SevenNet-l3i5 (machine-learned potential) predicts that O12PbSb4Sr (space group P-31m, No. 162) has a VRH shear modulus G of 42.63 GPa, a VRH-averaged elastic modulus E of 110.5 GPa, an elastic constant C11 of 204.3 GPa, an elastic constant C12 of 97.08 GPa, an elastic constant C13 of 47.58 GPa and an elastic constant C33 of 98.67 GPa.
PET-OMat-S (machine-learned potential) predicts that Pt3W4 (space group I4mm, No. 107) has a VRH shear modulus G of 63.33 GPa, a VRH-averaged elastic modulus E of 176.1 GPa, a ν_H of 0.390, a longitudinal sound speed in the polycrystalline material of 4.221 km/s, an isotropic aggregate V_S of 1.790 km/s and a Θ_D (elastic) of 239.9 K.
SevenNet-0 (machine-learned potential) predicts that GePd2Si (space group P2_1/m, No. 11) has a VRH shear modulus G of 20.96 GPa and a VRH-averaged elastic modulus E of 59.36 GPa.
PET-OMat-S (machine-learned potential) gives AlB2-type zirconium boride a VRH shear modulus G of 223.4 GPa, a VRH-averaged elastic modulus E of 504.3 GPa, an elastic constant C11 of 529.5 GPa, an elastic constant C12 of 38.11 GPa, an elastic constant C13 of 123.9 GPa and an elastic constant C33 of 408.8 GPa. As measured, it has a shear modulus of 225 GPa (298 K, common value for TiB2, ZrB2 and HfB2), a Young's modulus of 450 GPa (ceramic), a C11 of 567.8 GPa (single crystal, 300 K), a C12 of 57 GPa (hexagonal), a C13 of 120.5 GPa (single crystal, 300 K) and a C33 of 436.1 GPa (single crystal, 300 K).
SevenNet-0 (machine-learned potential) predicts that TaTiW2 (space group F-43m, No. 216) has a VRH shear modulus G of 30.64 GPa, a VRH-averaged elastic modulus E of 88.09 GPa, an elastic constant C11 of 275.7 GPa, an elastic constant C12 of 213.5 GPa, an elastic constant C44 of 30.32 GPa and a ν_H of 0.437.
PET-OMAD-S (machine-learned potential) gives LiRhZn2 (space group Fm-3m, No. 225) a VRH shear modulus G of 35.25 GPa, a VRH-averaged elastic modulus E of 95.75 GPa, an elastic constant C11 of 126.0 GPa, an elastic constant C12 of 105.8 GPa, an elastic constant C44 of 75.67 GPa and a ν_H of 0.358.
vdW-DF-cx gives elemental sulfur (S) (space group P3_121, No. 152) a VRH shear modulus G of 9.41 GPa, a VRH-averaged elastic modulus E of 23.65 GPa, an elastic constant C11 of 14.06 GPa, an elastic constant C12 of 4.44 GPa and an elastic constant C13 of 12.95 GPa. Experimentally, S (Fddd) has a Young's modulus of 19.5 GPa. Experimentally, S (orthorhombic, Fddd) has a shear modulus of 5.3 GPa (single crystal, 298 K, isotropic aggregate value).
PET-OMAD-S (machine-learned potential) gives calcium magnesium silicide (CaMgSi) (space group P4/nmm, No. 129) a VRH shear modulus G of 37.75 GPa, a VRH-averaged elastic modulus E of 89.97 GPa, an elastic constant C11 of 106.3 GPa, an elastic constant C12 of 9.70 GPa, an elastic constant C13 of 28.45 GPa and an elastic constant C33 of 91.95 GPa.
SevenNet-0 (machine-learned potential) gives Ce2CuS4 (space group I4/mmm) a VRH shear modulus G of 13.00 GPa, a VRH-averaged elastic modulus E of 37.10 GPa, an elastic constant C11 of 146.6 GPa, an elastic constant C12 of 44.57 GPa, an elastic constant C13 of 60.22 GPa and an elastic constant C33 of 141.7 GPa.
SevenNet-l3i5 (machine-learned potential) predicts that FeCo2Si6 (space group P-3m1) has a VRH shear modulus G of 23.31 GPa, a VRH-averaged elastic modulus E of 67.07 GPa, an elastic constant C11 of 224.2 GPa, an elastic constant C12 of 166.2 GPa, an elastic constant C13 of 154.8 GPa and an elastic constant C33 of 242.5 GPa.
MACE-MPA-0 (machine-learned potential) gives La2O5Re (space group P4/n, No. 85) a VRH shear modulus G of 51.25 GPa, a VRH-averaged elastic modulus E of 136.2 GPa, an elastic constant C11 of 213.2 GPa, an elastic constant C12 of 99.49 GPa, an elastic constant C13 of 94.65 GPa and an elastic constant C33 of 188.3 GPa.
rigid-ion Morse (force field) gives O6Sr2TiZr (space group P4/mmm, No. 123) a VRH shear modulus G of 97.40 GPa, a VRH-averaged elastic modulus E of 246.3 GPa, an elastic constant C11 of 309.0 GPa, an elastic constant C12 of 117.4 GPa, an elastic constant C13 of 94.98 GPa and an elastic constant C33 of 333.8 GPa.
GGA-PBE gives YIn2GaO6 (space group R3) (on the lattice of BiIn2GaO6) a VRH shear modulus G of 53.03 GPa, a VRH-averaged elastic modulus E of 139.5 GPa, an elastic constant C11 of 231.2 GPa, an elastic constant C12 of 115.4 GPa and an elastic constant C13 of 71.61 GPa.
PET-MAD-S 1.6 (machine-learned potential) predicts that CSi7 (space group I-42m) has a VRH shear modulus G of 72.19 GPa, a VRH-averaged elastic modulus E of 176.9 GPa, an elastic constant C11 of 178.3 GPa, an elastic constant C12 of 70.16 GPa, an elastic constant C13 of 72.69 GPa and an elastic constant C33 of 178.0 GPa.
PET-MAD-S 1.6 (machine-learned potential) gives rocksalt hafnium(III) nitride a VRH shear modulus G of 130.4 GPa, a VRH-averaged elastic modulus E of 329.5 GPa, an elastic constant C11 of 536.7 GPa, an elastic constant C12 of 79.65 GPa, an elastic constant C44 of 87.94 GPa and a ν_H of 0.263. In experiments on it, the shear modulus is 202 GPa (cubic), the Young's modulus is 420 GPa (ceramic, 298 K, stoichiometric, porosity unknown), the C11 is 679 GPa (rock salt), the C12 is 119 GPa (rock salt), the C44 is 150 GPa (rock salt) and the Poisson's ratio is 0.28 (sound velocity).
PET-MAD-S 1.6 (machine-learned potential) gives In2CuSn (space group P21/m) a VRH shear modulus G of 11.55 GPa and a VRH-averaged elastic modulus E of 32.17 GPa.